Computed values

According to PBE, InAlAs2 (R3m) has a mean electron mass of 0.03 m_e.

At the HSE06@PBE level, InBPSb (P3m1, #156) shows a computed band gap of 0.81 eV.

According to LDA, MgCdZn2S4 (P3m1, #156) ((1,1) superlattice) has a hole mass (harmonic mean over directions) of 0.481 m_e.

According to PBEsol, Os (P63/mmc) has a resistivity times mean free path, ρλ (along c) of 4.312 10⁻¹⁶ Ω m².

At the PBE level, AlGaNP (Pm, #6) ((1,1) superlattice) shows a density of states within about 0.4 eV of the Fermi level of 0.071 states/eV per atom.

According to PBE, IrPt2Cu3 (P3m1) has a density of states within about 0.4 eV of the Fermi level of 0.802 states/eV per atom, a spin polarisation near the Fermi level of -2.99 % and a largest spin moment on one atom of 0.403 μB.

According to PBE, In6AsPSb4 (P3m1, #156) ((1,1) superlattice) has a computed band gap of 0.00 eV.

At the MACE-MPA-0 (machine-learned potential) level, cubic ZrN shows a volume of 12.2 Å³/atom. Measurements on it find a volume of 11.99 Å³/atom (diffraction).

At the PBE+D4 level, CdHgZn2Se4 (P3m1, #156) ((1,1) superlattice) (remark: doubtful: it includes the strain energy of another functional's geometry) shows an energy of formation of -0.49 eV/atom.

According to PBE, YAuSn (P63mc, #186) has a volume of 23.9 Å³/atom. As measured, it has a volume of 22.87 Å³/atom (diffraction).

According to TPSS, In2NaLiO2 (P4/mmm, #123) ((1,1) superlattice) (remark: doubtful: the k-mesh, or the interpolation on it, may be too coarse) has a density of states within about 0.4 eV of the Fermi level of 0.205 states/eV per atom.

According to r²SCAN, a sheet of MoSe2 (two layers, turned 180°, Se over Mo) has an electron affinity of 4.02 eV.

At the r²SCAN level, Cs2Cd2Br3Cl3 (R-3m, #166) ((2,2) superlattice) shows a volume of 31.6 Å³/atom.

According to r²SCAN+D3(BJ), a sheet of ordered In0.5Ga0.5Se (remark: doubtful) has an ionization energy of 6.35 eV.

At the PET-OMat-S (machine-learned potential) level, Mg3Zn3SSe5 (Cm) (1 + 1 superlattice) shows a shear modulus (Hill average) of 20.76 GPa, a Young's modulus (Hill average) of 54.81 GPa, a highest zone-centre vibration of the computed cell of 312.9 cm⁻¹, a Poisson's ratio (Hill average) of 0.320, a longitudinal speed of sound in a polycrystal of 4.480 km/s and a transverse speed of sound in a polycrystal of 2.305 km/s.

At the PBEsol level, PtNiSi2 (Pmc21) (remark: doubtful: it includes the strain energy of another functional's geometry) shows an energy of formation of -0.66 eV/atom.